Calculated properties

Task: estimate the revTPSS result for ordered AlAs0.8Sb0.2 in #160.
Answer: mean electron mass 0.31 electron masses

Q: What does HSE06 give for Ti4GaSn in #187 (ε_biax = -4.5% in the (11-20) plane)?
A: The density of states within about 0.2 eV of the Fermi level is 0.632 states/eV per atom, the energy relative to the unstrained cell is 63.66 meV/atom and the mean in-plane stress, positive in tension is -14.62 GPa.

Q: What does rev-vdW-DF2 give for ZrNbN2 in #123?
A: The volume is 11.4 Å³ per atom.

Task: estimate the PBEsol result for MgAgZn2 in #123 (fixed MgPdZn2 cell).
Answer: calculated band gap 0.00 eV

Task: estimate the vdW-DF-cx result for Sr2CrWO6 in I4/m.
Answer: density of states within about 0.2 eV of the Fermi level 0.146 states/eV per atom, spin polarisation near the Fermi level -100 % and largest spin moment on one atom 2.176 μB

Q: What does r²SCAN give for MgHg2Zn3Te6 in #156 (remark: doubtful)?
A: The lattice thermal conductivity along the c axis at 300 K is 1.138 W/(m K).

Q: What does PBEsol give for dipotassium pentafluoroaluminate (K2AlF5) in #123?
A: The volume is 16.2 Å³ per atom.
Experiment gives it a volume of 16.45 Å³/atom (diffraction).

Q: What does HSE06 give for Cu2Ag3 in #71?
A: The energy of formation is 0.07 eV per atom.

Task: estimate the PET-MAD-S 1.6 (machine-learned potential) result for PbMgSeTe in #160.
Answer: lowest optical phonon at the zone centre (negative if imaginary) 58.63 cm⁻¹

Task: estimate the AM05 result for SrAg5In in #119.
Answer: volume 20.3 Å³ per atom

Q: What does r²SCAN give for CaSnSe2 in R-3m?
A: The elastic Debye temperature is 277.7 K.

Q: What does r2SCAN+rVV10 give for TaWSe2Te2 in P-6m2?
A: The volume is 23.8 Å³ per atom.